First-principles data

PW91 gives hexagonal Pb6S5Se (P-6m2, No. 187) a volume of 33.8 Å³ per atom.
DFT-LDA predicts that NiAs2O6 (P-31m) has a volume of 9.4 Å³ per atom.
DFT (PBEsol) gives cubic BaTiO3 (Pm-3m) (+0.5% uniaxial strain along [110]) a volume of 12.7 Å³ per atom. In the lab, unstrained BaTiO3 (Pm-3m) shows a volume of 12.89 Å³/atom (diffraction).
PBE+U gives WSi3O8 (Cmmm) a volume of 8.9 Å³ per atom.
DFT (PBE) gives monoclinic Bi4O4SeTe (C2/m, No. 12) (+3% uniaxial strain along [001]) a volume of 20.2 Å³ per atom.
CHGNet 0.3.0 (machine-learned potential) predicts that tetragonal Cd5SeTe4 (I4/mmm, No. 139) (at 2 GPa) (remark: doubtful: it relaxed to a cell whose proportions differ from the given one's by over 8%) has a volume of 28.0 Å³ per atom.
DFT-LDA predicts that monoclinic TaNbN2 (P2/m, No. 10) has a volume of 10.4 Å³ per atom.
DFT (PBE) predicts that NiAs-type RhBi has a volume of 22.4 Å³ per atom. As measured, it has a volume of 20.55 Å³/atom (diffraction).
PET-OMat-S (machine-learned potential) predicts that hexagonal close-packed aluminum has a volume of 16.5 Å³ per atom. In the lab, Al (Fm-3m) shows a volume of 16.60 Å³/atom (diffraction).
PBE+D3(BJ) gives rhombohedral tantalum ditelluride (R-3m, No. 166) a volume of 25.9 Å³ per atom. Experiment gives TaTe2 (C2/m) a volume of 26.32 Å³/atom (diffraction).
rigid-ion Morse (force field) predicts that geikielite (magnesium titanate) has a volume of 10.6 Å³ per atom. Experiment gives it a volume of 10.25 Å³/atom (diffraction).
PET-OMat-S+D3(BJ) (machine-learned potential) predicts that monoclinic In4GaAs2Sb3 (Cm, No. 8) has a volume of 31.1 Å³ per atom.
PET-OMAD-S (machine-learned potential) gives Pt4Zn3Ga3 (P2/m) a volume of 16.0 Å³ per atom.
PW91 predicts that rhombohedral InGaO3 (R3c, No. 161) has a volume of 11.6 Å³ per atom. Measurements on InGaO3 (P63/mmc) find a volume of 11.42 Å³/atom (diffraction).
PBE+D3(BJ) predicts that hexagonal diamond Sn (P63/mmc) has a volume of 35.4 Å³ per atom. Measurements on Sn (I41/amd) find a volume of 27.05 Å³/atom (diffraction).
MACE-MPA-0 (machine-learned potential) predicts that CsCl-type MnHg (-3% biaxial strain in the (111) plane) has a volume of 17.7 Å³ per atom. Measurements on unstrained MnHg (Pm-3m) find a volume of 18.21 Å³/atom (diffraction).
r2SCAN meta-GGA gives GeSi7 (R3) (+1.6% biaxial strain in the (0001) plane) a volume of 19.1 Å³ per atom.
DFT (PBEsol) gives chalcopyrite copper gallium diselenide (+1% uniaxial strain along [110]) a volume of 21.6 Å³ per atom. When unstrained CuGaSe2 (I-42d) is measured, the volume is 21.76 Å³/atom (293 K, diffraction).
PBE+D3(BJ) gives hexagonal CaCdSb (P-62m, No. 189) a volume of 27.1 Å³ per atom.
PBE+D3(BJ) gives rhombohedral LaZrBr2 (R3m, No. 160) (+0.5% biaxial strain in the (0001) plane) a volume of 29.0 Å³ per atom.
DFT (PBEsol) gives orthorhombic ZrTi9Ge6 (Amm2, No. 38) (+0.8% biaxial strain in the (010) plane) a volume of 16.2 Å³ per atom.
DFT (PBEsol) gives marcasite ruthenium diphosphide (+3% biaxial strain in the (100) plane) a volume of 14.9 Å³ per atom. In the lab, unstrained RuP2 (Pnnm) shows a volume of 14.42 Å³/atom (diffraction).
DFT (PBEsol) predicts that orthorhombic In2TaVO8 (Amm2, No. 38) (+2.4% uniaxial strain along [010]) has a volume of 14.2 Å³ per atom.
DFT (PBE) gives monoclinic HfZr2SnS8 (C2/m, No. 12) (-1.5% biaxial strain in the (001) plane) a volume of 23.5 Å³ per atom.
DFT (PBE) gives cubic RbSrLaMoO6 (F-43m, No. 216) a volume of 16.0 Å³ per atom.
DFT-LDA gives tetragonal TeSe3 (P4/mmm, No. 123) (+0.8% uniaxial strain along [001]) a volume of 23.6 Å³ per atom.
DFT (PBEsol) gives rhombohedral silver tantalate (R-3c, No. 167) a volume of 12.0 Å³ per atom. In the lab, AgTaO3 (R3c) shows a volume of 12.10 Å³/atom (diffraction).
r2SCAN meta-GGA gives monoclinic Ga7BP8 (Pm, No. 6) a volume of 19.0 Å³ per atom.
DFT (PBE) gives cubic lanthanum ferrite (Pm-3m, No. 221) (at 5 GPa) (remark: doubtful: the k-mesh, or the interpolation on it, may be too coarse) a volume of 11.3 Å³ per atom. Experiment gives LaFeO3 (Pnma) at ambient pressure a volume of 12.10 Å³/atom (50 K, diffraction).
DFT (PBEsol) predicts that WNb (Pm-3m) (at 16 GPa) has a volume of 15.6 Å³ per atom.
SCAN gives Ba2TiPbO6 (Fm-3m) a volume of 14.3 Å³ per atom.
PET-OMat-S+D3(BJ) (machine-learned potential) gives W2S3Se (P3m1) (at 4.5 GPa) a volume of 17.0 Å³ per atom.